Computed values

AlGa3P3As (Pmm2, no. 25), phosphorus-site tellurium (Te_P) (site 3 of 6), 1 in every 12 substituted
functional: r2SCAN+D3(BJ)-ATM
calculated maximum gap around the Fermi energy: 0.999 eV
calculated occupied-unoccupied gap: 0.000 eV

Ag3TaSe2Te2 (Cmm2), neutral Te vacancy, 32-atom cell
functional: HISS
calculated maximum gap around the Fermi energy: 2.253 eV
calculated occupied-unoccupied gap: 2.253 eV

SnPb7Se8 (P-1, no. 2), neutral lead-site vacancy (V_Pb) (site 3 of 4), 32-atom supercell
functional: optB88-vdW
calculated maximum gap around the Fermi energy: 0.297 eV
calculated occupied-unoccupied gap: 0.297 eV

Sn2SrCs2S4 (C2/m, no. 12), tin-site aluminum (Al_Sn), 1 in every 6 substituted
functional: HSE06 hybrid DFT
calculated maximum gap around the Fermi energy: 0.739 eV
calculated occupied-unoccupied gap: 0.000 eV

K3HWOS4 (Pmn2_1, no. 31), sulfur-site selenium (Se_S) (site 2 of 3), 1 in every 16 substituted
functional: PBE0
calculated maximum gap around the Fermi energy: 4.053 eV
calculated occupied-unoccupied gap: 4.053 eV

lithium tantalate (P-1, no. 2), oxygen-site sulfur (S_O) (site 2 of 3), 1 in every 18 substituted
functional: HSE06 hybrid DFT
calculated maximum gap around the Fermi energy: 4.716 eV
calculated occupied-unoccupied gap: 4.716 eV
lab value: undoped LiTaO3 (R3c): band gap 4.71 eV (UV absorption edge)

Pt4S3Se5, Bi substituting for Pt (site 4 of 4) in a sheet, 25% Bi
functional: DFT-LDA
remark: doubtful
calculated maximum gap around the Fermi energy: 0.476 eV

RbK3Cd2Sn2 (Pm)
functional: r2SCAN meta-GGA
calculated maximum gap around the Fermi energy: 0.216 eV
calculated occupied-unoccupied gap: 0.216 eV

BaHSI (P6_3mc, no. 186), neutral oxygen at an interstitial site (O_i), 32-atom supercell
functional: PBE0
calculated maximum gap around the Fermi energy: 5.201 eV
calculated occupied-unoccupied gap: 5.201 eV

Sn2Ge2SSe7 (Pm, no. 6), neutral selenium-on-tin antisite defect (Se_Sn) (next to 1 S and 5 Se), 24-atom supercell
functional: r2SCAN+D3(BJ)
calculated maximum gap around the Fermi energy: 0.369 eV
calculated occupied-unoccupied gap: 0.369 eV

ordered In0.5Ga0.5Se (P3m1, no. 156), neutral selenium-site vacancy (V_Se) (site 2 of 4), 32-atom supercell
functional: HSE06 hybrid DFT
calculated maximum gap around the Fermi energy: 0.968 eV
calculated occupied-unoccupied gap: 0.968 eV

AgSrP (P6_3/mmc, no. 194), strontium-site cesium (Cs_Sr), 1 in every 18 substituted
functional: HSE06 hybrid DFT
remark: doubtful: the run may have ended in a false, metastable or unconverged electronic or spin state
calculated maximum gap around the Fermi energy: 0.867 eV

Pb4S2SeTe (P-1)
functional: r2SCAN-L
calculated maximum gap around the Fermi energy: 0.771 eV
calculated occupied-unoccupied gap: 0.771 eV

NiMg2O4 (Imma, no. 74), nickel-site copper (Cu_Ni), 1 in every 4 substituted
functional: HSE06 hybrid DFT
calculated maximum gap around the Fermi energy: 1.184 eV
calculated occupied-unoccupied gap: 1.184 eV
net μ_spin per cell: 0.999 μ_B
highest spin magnetic moment among all atomic sites: 0.441 μ_B

WSSe (Pm), neutral W vacancy (next to 2 S and 4 Se), 24-atom cell
functional: HSEsol
calculated maximum gap around the Fermi energy: 0.294 eV
calculated occupied-unoccupied gap: 0.294 eV
lab value: WSSe (P3m1): optical gap 1.89 eV (film, 1 layer, 4 K, reflectance contrast and photoluminescence)

SnCaSr2Te4 (P2/m, no. 10), tin-site lead (Pb_Sn), 1 in every 4 substituted
functional: HSE06 hybrid DFT
calculated maximum gap around the Fermi energy: 2.354 eV
calculated occupied-unoccupied gap: 2.354 eV

Mg2Zn5S7 (R3m)
functional: PBEsol+D3
calculated maximum gap around the Fermi energy: 2.438 eV
calculated occupied-unoccupied gap: 2.438 eV

diindium tritelluride (I4_1md, no. 109)
functional: r2SCANh+SOC
calculated maximum gap around the Fermi energy: 1.905 eV
calculated occupied-unoccupied gap: 1.905 eV
lab value: In2Te3 (α, F-43m): band gap 1.2 eV (0 K)

SnPb4S3Se2 (Imm2, no. 44)
functional: r2SCAN+rVV10
calculated maximum gap around the Fermi energy: 0.272 eV
calculated occupied-unoccupied gap: 0.272 eV

Zn3HgS3Se (R3m, no. 160), neutral mercury-on-sulfur antisite defect (Hg_S) (site 3 of 3), 32-atom supercell
functional: HSE06 hybrid DFT
calculated maximum gap around the Fermi energy: 1.759 eV
calculated occupied-unoccupied gap: 0.198 eV

NiBa3O4 (R-3c, no. 167), nickel-site titanium (Ti_Ni), 1 in every 4 substituted
functional: HSE06 hybrid DFT
remark: doubtful
calculated maximum gap around the Fermi energy: 2.004 eV

scheelite-type lutetium orthovanadate, vanadium-site silver (Ag_V), 1 in every 4 substituted
functional: HSE06 hybrid DFT
remark: doubtful
calculated maximum gap around the Fermi energy: 1.803 eV
lab value: undoped LuVO4 (I41/amd): band gap 3.87 eV (luminescence excitation spectra)

Ba2SH2 (P-3m1, no. 164)
functional: HSE06 hybrid DFT
calculated maximum gap around the Fermi energy: 3.075 eV
calculated occupied-unoccupied gap: 3.075 eV

MnCd4S4Se (I-4, no. 82)
functional: DD-r2SCANH
calculated maximum gap around the Fermi energy: 2.057 eV
calculated occupied-unoccupied gap: 2.057 eV
highest spin magnetic moment among all atomic sites: 4.460 μ_B

CaCsHF2 (P4/mmm, no. 123), calcium-site sodium (Na_Ca), 1 in every 6 substituted
functional: BEEF-vdW
calculated maximum gap around the Fermi energy: 4.875 eV
calculated occupied-unoccupied gap: 0.000 eV

In3GaP4 (I-42m), neutral In interstitial, 32-atom cell
functional: HSE06 hybrid DFT
calculated maximum gap around the Fermi energy: 0.933 eV
calculated occupied-unoccupied gap: 0.000 eV
lab value: In0.75Ga0.25P (P63mc): band gap 1.6 eV (nanostructure, 10 K, photoluminescence assigned to band-to-band emission)

CrInS3, sulfur-site chlorine (Cl_S) (next to 1 Cr and 2 In) in a sheet, 1 in every 12 substituted
functional: HSEsol
remark: doubtful
calculated maximum gap around the Fermi energy: 1.442 eV

Rb4AuBr3 (Cmmm), neutral Au vacancy, 32-atom cell
functional: HISS
calculated maximum gap around the Fermi energy: 3.148 eV
calculated occupied-unoccupied gap: 0.550 eV
net μ_spin per cell: 1 μ_B
highest spin magnetic moment among all atomic sites: 0.021 μ_B

Ag2CdGeS4 (Pmn21), C substituting for Ge, 1 in 4
functional: LC-ωPBE
calculated maximum gap around the Fermi energy: 6.929 eV
calculated occupied-unoccupied gap: 6.929 eV
lab value: undoped Ag2CdGeS4 (orthorhombic, Pna2_1, Pna21): band gap 2.32 eV

AlPSe3 (C2/m, no. 12), neutral selenium-on-phosphorus antisite defect (Se_P), 30-atom supercell
functional: DFT-LDA
calculated maximum gap around the Fermi energy: 0.429 eV
calculated occupied-unoccupied gap: 0.000 eV

pyrite-type GeN2
functional: B1WC
calculated maximum gap around the Fermi energy: 3.899 eV
calculated occupied-unoccupied gap: 3.899 eV

ZrAgCsF6 (P312, no. 149), neutral fluorine interstitial (F_i), 27-atom supercell
functional: r2SCANh
calculated maximum gap around the Fermi energy: 3.495 eV
calculated occupied-unoccupied gap: 1.689 eV
net μ_spin per cell: 1 μ_B
highest spin magnetic moment among all atomic sites: 0.609 μ_B